{"compound": "Ba4In2Te2Se5", "space_group": "P4/mbm", "method": "r²SCAN+rVV10", "volume [Å³ per atom]": 32.3}
{"compound": "Zr5ZnSb3", "space_group": "P6_3/mcm", "method": "the bands' velocities (r²SCAN, with PBEsol's spin-orbit correction)", "plasma energy in r2SCAN [eV]": 2.40}
{"compound": "ordered Mg0.75Cd0.25Fe2", "space_group": "R3m", "system": "double counting: fixed, bands: r2scan, kelvin: 600, wavelength: 5000", "method": "r²SCAN+DMFT at 600 K with a fixed double counting, paramagnetic, from the conductivity under 0.5 eV", "plasma energy of the conductivity under 0.5 eV by DMFT [eV]": 4.61}
{"compound": "BaAgIn4", "space_group": "Cmcm", "method": "r2SCAN", "volume [Å³ per atom]": 27.2}
{"compound": "Ba2Bi3", "space_group": "Immm", "method": "PBEsol", "volume [Å³ per atom]": 37.5, "experiment": "volume = 38.43 Å³/atom (293 K, diffraction)"}
{"compound": "Hf5GaSn3", "space_group": "P6_3/mcm", "method": "r²SCAN+rVV10", "volume [Å³ per atom]": 20.4}
{"compound": "Mg3TeO6", "space_group": "R-3", "system": "wavelength: 213, thickness: 1200, diameter: 40, bias: 3, gap: G0W0, bands: semilocal", "method": "a photodiode's simulation (drift-diffusion, with G0W0's gap and AMSET on r²SCAN's bands)", "quantum efficiency at 213 nm [%]": 0.00, "bandwidth-efficiency product [GHz]": 0.00}
{"compound": "S", "space_group": "C2/c", "method": "HSE06+D3", "computed least direct gap [eV]": 2.87, "density [g/cm³]": 2.23, "energy above competing phases [meV/atom]": 28, "experiment": "S (S8 molecular solid, Fddd): density = 2.07 g/cm³ (298 K)"}
{"compound": "BaPtGa", "space_group": "P2_13", "method": "r2SCAN", "formation energy [eV per atom]": -0.92}
{"compound": "BiInS3", "space_group": "Pnma", "method": "vdW-DF-cx", "volume [Å³ per atom]": 23.6}
{"compound": "CuCd2BS4", "space_group": "I-4", "system": "temperature: 300", "method": "r2SCAN", "lattice thermal conductivity along c at 300 K by the Boltzmann equation in r2SCAN [W/(m K)]": 2.99}
{"compound": "CdIn4P4S", "space_group": "R3m", "system": "temperature: 300, grain: 20, mass of: Cd, mass: 65.4", "method": "Boltzmann equation in r²SCAN+rVV10, with Cd's mass set to 65.4", "mean lattice thermal conductivity in grains of 20 nm at 300 K by the Boltzmann equation in r2SCAN, with one element's mass changed [W/(m K)]": 3.50}
{"compound": "La2Pt", "space_group": "R-3m", "method": "anisotropic Eliashberg theory in r²SCAN", "superconducting temperature by anisotropic Eliashberg theory in r2SCAN [K]": 2.2}
{"compound": "Nb3GaN", "space_group": "Cmcm", "system": "(132) slab", "method": "r2SCAN", "work function [eV]": 3.93}
{"compound": "β-Al2TiO5", "method": "r²SCANh", "computed least direct gap [eV]": 4.70, "density [g/cm³]": 3.75, "energy above competing phases [meV/atom]": 25, "experiment": "density = 3.702 g/cm³"}
{"compound": "Mg6MnS8", "space_group": "Fm-3m", "method": "r2SCAN", "formation energy [eV per atom]": -1.48}